We ran EAM (force field) on WMo2 intermetallic (#69) (-1% uniaxial strain along [001]) and found that its energy relative to the unstrained cell is 1.705 meV/atom and its uniaxial stress, positive in tension is -3.461 GPa.

We ran GGA-PBE on hcp Ni (P63/mmc) and found that its density of states within about 0.2 eV of the Fermi level is 1.963 states/eV per atom, its spin polarisation near the Fermi level is -82.89 % and its largest spin moment on one atom is 0.686 μB. When Ni (Fm-3m) is measured, the ordered moment is 0.62 μB (for Ni, neutron scattering).